Calculations on trigonal LaO<sub>3</sub>Ti (P3m1) with DFT (PBE) yield an E<sub>form</sub> of -2.92 eV atom⁻¹.

Calculations on monoclinic Ag<sub>5</sub>In<sub>3</sub>O<sub>4</sub> (C2/m) with DFT (PBE) yield an E<sub>form</sub> of -0.25 eV atom⁻¹.

With SevenNet-0 (machine-learned potential), we obtain for tetragonal LuO<sub>6</sub>Sc<sub>2</sub>Y (P4/mmm) a minimum optical phonon frequency ω<sub>min</sub> at the Γ point (imaginary modes negative) of -340.6 1/cm.

Calculations on a sheet of Al2SeS with r2SCAN+D3(BJ) yield an IP of 6.25 eV.

With DFT (PBEsol), we obtain for trigonal MgPb<sub>2</sub>Se<sub>2</sub>Te (P-3m1) (uniaxial [0001] strain of +0.8%) a minimum optical phonon frequency ω<sub>min</sub> at the Γ point (imaginary modes negative) of 51.08 1/cm.

Calculations on InGaSSe (Pm) with r2SCAN+D4 yield an electron band mass of 0.15 m_0.

Calculations on trigonal C<sub>4</sub>GeSi<sub>4</sub>Sn (P3m1) with SevenNet-0 (machine-learned potential) yield a bulk modulus of 146 GPa.

With r2SCAN meta-GGA, we obtain for wurtzite AsIn (-0.5% equibiaxial strain in (0001)) a volume of 28.3 Å³/atom. As measured, unstrained AsIn (F-43m) has a volume of 27.79 Å³/atom (diffraction).

With DFT (PBEsol), we obtain for TaNO (C2/m) (+1% biaxial strain in the (001) plane) a calculated band-gap energy of 2.25 eV. As measured, unstrained TaNO (C2/m) has a band gap of 2.03 eV (powder, optical).

With DFT (PBE), we obtain for monoclinic CoNiSi<sub>4</sub> (C2/m) (-3% equibiaxial strain in (010)) a calculated band-gap energy of 0.00 eV.

Calculations on tetragonal Al<sub>4</sub>Cu<sub>3</sub>Pt (P4/mmm) (under biaxial strain of +3% in the (001) plane, other dimensions fixed) with PET-MAD-S 1.6 (machine-learned potential) yield an E<sub>strain</sub> of 17.19 meV per atom and a mean in-plane normal stress in the tension-positive convention of 6.452 GPa.

Calculations on trigonal SSeZr (P3m1) with PBE+D3(BJ) yield an elastic tensor component C<sub>13</sub> of 9.85 GPa, an elastic tensor component C<sub>33</sub> of 49.24 GPa, an elastic tensor component C<sub>44</sub> of 14.01 GPa and a polycrystalline Poisson's ratio ν (Hill average) of 0.214.

With DFT-LDA, we obtain for a 2D form of HfSSe (+0.75% in-plane biaxial strain) a mean nearest-neighbour distance of 2.556 Å, a thickness t measured between outermost atomic centres of 2.970 Å, a minimum distance from Hf to its nearest neighbors of 2.511 Å and a longest center-to-vertex distance in the Hf coordination polyhedron of 2.646 Å.

With PET-MAD-S 1.6+D3(BJ) (machine-learned potential), we obtain for BiSbSeTe2 (Cm) (-2% biaxial strain in the (001) plane) an E<sub>strain</sub> of 3.677 meV per atom and a mean in-plane normal stress in the tension-positive convention of -0.942 GPa.

Calculations on rhombohedral Co<sub>6</sub>FeRuSi<sub>8</sub> (R3) with DFT (PBE) (remark: doubtful) yield a density of states within about 0.4 eV of the Fermi energy of 0.528 states/eV per atom and a near-E<sub>F</sub> spin polarization of -25.00 %.

With DFT (PBEsol), we obtain for trigonal Al<sub>2</sub>LuO<sub>6</sub>Sc (P-3m1) an electron band mass of 0.40 m_0.

Calculations on In₂GaAlP₄ (P3m1) with DFT (PBE) yield an E<sub>form</sub> of -0.34 eV atom⁻¹.

With PBE0, we obtain for hexagonal C<sub>2</sub>GeTi (P6<sub>3</sub>mc) (under biaxial strain of +1.6% in the (0001) plane, other dimensions fixed) a calculated band-gap energy of 2.79 eV.

With DFT (PBE), we obtain for trigonal NiO<sub>6</sub>Sb<sub>2</sub> (P-31m) (with the lattice vectors of NiAs<sub>2</sub>O<sub>6</sub>) a net magnetization of 0.22 μB/atom.

Calculations on orthorhombic FeMnPd<sub>2</sub> (Pmmm) with PW91 (remark: not the ground state) yield a density of states within about 0.2 eV of the Fermi energy of 0.796 states/eV per atom, a Fermi-surface average of v<sub>F</sub> of 3.655 10⁵ m/s, a near-E<sub>F</sub> spin polarization of -64.30 % and a largest single-site spin moment (m<sub>max</sub>) of 3.994 μB.

With PET-MAD-S 1.6 (machine-learned potential), we obtain for cubic HNa (Fm-3m) an E<sub>form</sub> of -0.26 eV atom⁻¹. In the lab, HNa (Fm-3m) shows a formation enthalpy of -13.7 kcal/mol (rock-salt, 298 K).

Calculations on half-Heusler NbCoSb (F-43m) with DFT-LDA yield a minimum optical phonon frequency ω<sub>min</sub> at the Γ point (imaginary modes negative) of 203.4 1/cm.

Calculations on monoclinic Al<sub>2</sub>Ga<sub>4</sub>P<sub>5</sub>Sb (Pm) with RPBE+D3 yield a hole effective mass m<sub>h</sub>* harmonically averaged over directions of 0.280 m_0.

With DFT (PBE), we obtain for MgCdW2O8 (P2) (on the lattice of MgZnW2O8) an electron band mass of 2.21 m_0.

With DFT (PBEsol), we obtain for trigonal C<sub>3</sub>Ge<sub>2</sub>Si<sub>5</sub> (P3m1) a density of states within about 0.2 eV of the Fermi energy of 0.211 states/eV per atom.

Calculations on trigonal AsB<sub>2</sub>Sb (P3m1) (-0.8% equibiaxial strain in (0001)) with DFT (PBE) yield a minimum optical phonon frequency ω<sub>min</sub> at the Γ point (imaginary modes negative) of 108.3 1/cm.

With DFT (PBEsol), we obtain for rhombohedral GeIn<sub>2</sub>O<sub>6</sub>Sn (R3) a volume of 12.8 Å³/atom.

With r2SCAN meta-GGA, we obtain for tetragonal Y<sub>2</sub>CH<sub>2</sub> (I-4m2) a hole effective mass m<sub>h</sub>* harmonically averaged over directions of 0.472 m_0.

With PET-OMAD-S (machine-learned potential), we obtain for orthorhombic AlGaTi<sub>2</sub> (Pmmm) a minimum optical phonon frequency ω<sub>min</sub> at the Γ point (imaginary modes negative) of 144.3 1/cm.

With HSE06@PBE, we obtain for monoclinic Al<sub>4</sub>As<sub>7</sub>In<sub>4</sub>Sb (Pm) a calculated band-gap energy of 0.91 eV.

Calculations on trigonal B<sub>3</sub>InN<sub>3</sub>P (P3m1) with r2SCAN+D3(BJ) yield a density of states within about 0.2 eV of the Fermi energy of 0.272 states/eV per atom.

Calculations on Sc2Os3Co2C4 (Pbam) with DFT (PBE) yield an a of 8.827 Å, a b of 10.21 Å and a lattice constant c of 2.948 Å.